DFT results

Compound  Symmetry  System  Method  Volume [Å³/atom]  measured
Re$_3$NiB  P6$_3$/mmc, No. 194  -  r²SCAN  12  -
LiMnO(AsO$_4$)  P-1, No. 2  -  r2SCAN+U  10  -
ZrMo$_2$GaC$_2$  P6$_3$/mmc, No. 194  without spin polarization  r²SCAN  13  -
ZrH  P-43n  no spin  r²SCAN  12  ZrH (P42/mmc): volume = 13.01 Å³/atom (diffraction)
LiAlSi$_2$O$_6$  C222, No. 21  -  r2SCAN+rVV10  13  LiAlSi2O6 (C2/c): volume = 9.76 Å³/atom (298 K, diffraction)
ScB4  P4/mbm  -  r²SCAN  9  -
(NO$_2$)VF$_6$  Cmmm, No. 65  -  r2SCAN+rVV10  12  -
MgB$_2$O$_4$  C2, No. 5  -  r²SCAN  10  -
Cs$_3$ReO$_5$  Cmcm, No. 63  -  r2SCAN+rVV10  21  -
CuAl$_2$AsN$_4$  I-4, No. 82  -  r2SCANh  11  -
LiSrCu2F7  P1  -  r²SCAN  13  -
Hf2Zr3Sb3  P63/mcm  -  r²SCAN  22  -
BaMg2BeSe4  Ama2  -  HSEsol  26  -
β-NiC$_2$O$_4$  -  -  r2SCAN+U  10  -
α-FeF$_3$  -  -  r²SCAN  13  volume = 12.98 Å³/atom (diffraction)
LiMgAlH$_6$  P321, No. 150  -  r²SCAN  9  -